[PET-OMAD-S (machine-learned potential)] C2SiTi (R3m, rhombohedral): formation energy = -0.07 eV per atom
[PET-OMAD-S (machine-learned potential)] Ga3InP3Sb (Pmm2): formation energy = -0.24 eV per atom
[DFT-PBE] Mg6CuS7 (R-3m) (remark: doubtful): density of states within about 0.4 eV of the Fermi level = 0.229 states/eV per atom, spin polarisation near the Fermi level = -30.77 %
[DFT-PBEsol] ordered Hf0.25Ti0.75N (Pm-3m, cubic): volume = 10.0 Å³ per atom
[DFT-PBEsol] ordered Ge0.375Si0.625 (Amm2, orthorhombic): longest distance from Ge to its first shell of neighbours = 2.434 Å
[revPBE] ordered Cd0.5Zn0.5O (P-6m2, hexagonal) (remark: doubtful): density of states within about 0.2 eV of the Fermi level = 0.016 states/eV per atom
[HSE06@PBE] K2NbO6Ta (Pm, monoclinic), (001)-plane biaxial strain: -1.5%: computed smallest direct gap = 4.513 eV
[DFT-PBEsol] As2MnV (P-3m1, trigonal): magnetic moment = 0.70 μB per atom
[DFT-PBEsol] ordered Sc0.5Ga0.5N (P3m1, trigonal): lowest optical phonon at the zone centre (negative if imaginary) = 93.47 cm⁻¹, mean electronic relative permittivity = 6.511, long-wavelength refractive index (mean over directions) = 2.552, birefringence (extraordinary less ordinary index) = -0.005
[DFT-PBEsol] PtSn4 (Ccce, orthorhombic): lattice constant a = 6.421 Å, lattice constant b = 11.41 Å, lattice constant c = 6.379 Å, density = 9.524 g/cm³, mean distance to the nearest neighbour = 2.787 Å; vs experiment: a = 6.418, b = 11.366, c = 6.384 Å (orthorhombic PtSn4, Ccce setting, diffraction refinement, on the paper's own axes)
[DFT-PBE] NbO8Ti3 (P2/m, monoclinic), strained +3% in shear between [010] and [001]: computed band gap = 0.00 eV
[PET-OMat-S (machine-learned potential)] Co6TaTi (P4/mmm, tetragonal): elastic constant C44 = 158.2 GPa
[optB88-vdW] CoNiRu2 (Cm, monoclinic): volume = 12.4 Å³ per atom
[HSE06@PBE] AlGaInN3 (P3m1, trigonal), (0001)-plane biaxial strain: +1.5%: computed band gap = 1.64 eV
[DFT-PBEsol] Mg3ZnO4 (P4/mmm), at 5 GPa: static dielectric constant = 11.5
[DFT-PBEsol] Al3Cu2Ir (Cmmm, orthorhombic), (001)-plane biaxial strain: +1.2%: volume = 13.2 Å³ per atom
[DFT-r2SCAN] Sr2CdGeO5 (Pmm2), on the lattice of Ba2CdGeO5: mean distance to the nearest neighbour = 2.101 Å, mean distance from the Sr site to its 7 nearest neighbours = 2.740 Å
[DFT (LDA)] rock-salt CSi (Fm-3m, cubic): density of states within about 0.2 eV of the Fermi level = 0.128 states/eV per atom, energy relative to the P3m1 structure = 719.6 meV/atom
[PET-OMat-S (machine-learned potential)] Sr10As5ClBr4 (R-3m): lowest optical phonon at the zone centre (negative if imaginary) = 14.49 cm⁻¹
[DFT-PBEsol] GaO6Sc3 (R3, rhombohedral): density = 4.494 g/cm³, mean distance to the nearest neighbour = 2.009 Å, lattice constant a = 5.245 Å, lattice constant c = 13.99 Å, mean distance from the Sc site to its 6 nearest neighbours = 2.119 Å
[PET-OMAD-S (machine-learned potential)] AlAs2HfTl (P-4m2, tetragonal): formation energy = -0.15 eV per atom
[GFN1-xTB (tight binding)] CGe3Si3Sn (Pm, monoclinic), (001)-plane biaxial strain: +2%: density of states within about 0.2 eV of the Fermi level = 0.212 states/eV per atom, energy relative to the unstrained cell = 4.455 meV/atom, mean in-plane stress, positive in tension = 1.958 GPa
[LDA (VWN)] CNTi2 (P4/mmm, tetragonal), (001)-plane biaxial strain: +3%: density of states at the Fermi level = 0.339 states/eV per atom, mean Fermi velocity = 5.725 10⁵ m/s
[PBE+U] BCaCrO4 (Ccc2, orthorhombic): magnetic moment = 0.43 μB per atom
[PBEsol+D3(BJ)] In2SeS (P-6m2), -0.75% biaxial strain in the (0001) plane: computed smallest direct gap = 0.536 eV
[DFT-HSE06] In3GaBi4 (P-43m): computed band gap = 0.00 eV
[DFT-PBEsol] Pb5S4Se2Sn (P1, triclinic), (001)-plane biaxial strain: -0.5% (remark: doubtful: the k-mesh, or the interpolation on it, may be too coarse): shortest distance from Se to its first shell of neighbours = 2.975 Å, longest distance from Se to its first shell of neighbours = 3.021 Å
[DFT-PBE] AgTa2 (P-3m1, trigonal): lowest optical phonon at the zone centre (negative if imaginary) = -28.54 cm⁻¹
[DFT-PBEsol] W2Mo2Ge3Si5 (Pm), +2% uniaxial strain along [010]: energy relative to the unstrained cell = 6.979 meV/atom, uniaxial stress, positive in tension = 8.042 GPa
[DFT-PBE] ordered Ta0.375Nb0.625N (Imm2, orthorhombic), -1.2% [001] uniaxial strain: density of states within about 0.4 eV of the Fermi level = 0.188 states/eV per atom, energy relative to the unstrained cell = 2.552 meV/atom, uniaxial stress, positive in tension = -6.301 GPa
[DFT-PBEsol] O4ScTa (P-4m2, tetragonal): formation energy = -3.13 eV per atom
[DFT-PBEsol] alpha-quartz SiO2 (P3221): lowest optical phonon at the zone centre (negative if imaginary) = 120.0 cm⁻¹, mean electronic relative permittivity = 2.496; vs experiment: electronic permittivity = 2.4 (α-quartz)